Calculated properties

o-silicon phosphide; CAM-B3LYP (remark: doubtful: the k-mesh, or the interpolation on it, may be too coarse); calculated band gap 5.39 eV [lab value: band gap = 1.71 eV]